First-principles data

rVV10 gives alpha-LiBO2 a heat of formation of -2.52 eV/atom. Measurements on LiBO2 (P21/c) find a formation enthalpy of -1032.2 kJ/mol (298.15 K).

HSEsol gives sinoite (Si2ON2) a heat of formation of -1.84 eV/atom. Measurements on Si2ON2 (Cmc21) find a formation enthalpy of -925 kJ/mol (sinoite, 298.15 K).

PBE gives zero-dimensional perovskite Cs4PbBr6 [R-3c] a heat of formation of -1.60 eV/atom.

r²SCAN+D4 predicts that Bi4Si3O12 [I-43d] has a heat of formation of -2.22 eV/atom.

LAK gives Pb2(VO)3(SeO3)5 [#62] a heat of formation of -1.57 eV/atom.

vdW-DF3-opt2 gives Laves phase RbBi2 a heat of formation of -0.38 eV/atom.

PBEsol predicts that Mn3B4 [#71] has a heat of formation of -0.43 eV/atom. Experimentally, it has a formation enthalpy of -0.35 eV/atom (orthorhombic, 298 K).

r²SCAN+D4 gives orthorhombic Al2W3O12 a heat of formation of -2.61 eV/atom.

revPBE+D3 gives AuCu3-type LaPd3 a heat of formation of -0.79 eV/atom.

LAK gives RbFeMo2O8 [#164] a heat of formation of -2.21 eV/atom.

BEEF-vdW gives perovskite NaMnF3 a heat of formation of -2.74 eV/atom.

vdW-DF-cx predicts that ZrNiSn half-Heusler has a heat of formation of -0.73 eV/atom.

MS2 gives zinc-blende ZnSe a heat of formation of -0.67 eV/atom. Experiment gives it a formation enthalpy of -0.85267 eV/atom (298 K).

r²SCAN+D3 gives InSb-I a heat of formation of -0.21 eV/atom. Experimentally, it has a formation enthalpy of -31 kJ/mol, or -0.16 eV/atom (298 K, thermochemical tables).

optB88-vdW predicts that PrLuSe3 [#63] has a heat of formation of -1.95 eV/atom.

r²SCAN+rVV10 predicts that tugarinovite (MoO2) has a heat of formation of -2.16 eV/atom. Measurements on it find a formation enthalpy of -143 kcal/mol (298 K).

BEEF-vdW, with its ensemble's spread gives cotunnite-type SnCl2 a heat of formation of -1.18 eV/atom. Experimentally, it has a formation enthalpy of -325 kJ/mol (298 K).

vdW-DF2 predicts that inverse Heusler Fe2CoSi [#216] has a heat of formation of -0.16 eV/atom.

revTPSS gives CsBiGeS4 [#14] a heat of formation of -0.72 eV/atom.

B3LYP predicts that NbAu2 [#191] has a heat of formation of -0.11 eV/atom.

PET-OMATPES (a learned potential that was trained on r²SCAN), at its own relaxed structure and not DFT's gives rhombohedral B4C [R-3m] a heat of formation of -0.04 eV/atom. In experiments on it, the formation enthalpy is -71.58 kJ/mol (298 K).

MS2 gives chalcopyrite AgAlSe2 a heat of formation of -0.63 eV/atom.

BLYP gives D023 HfAl3 a heat of formation of -0.39 eV/atom. In experiments on it, the formation enthalpy is -148 kJ/mol (powder, 300 K, high-temperature direct drop calorimetry).

PBE+D3 gives KTA (KTiO(AsO4)) a heat of formation of -2.17 eV/atom.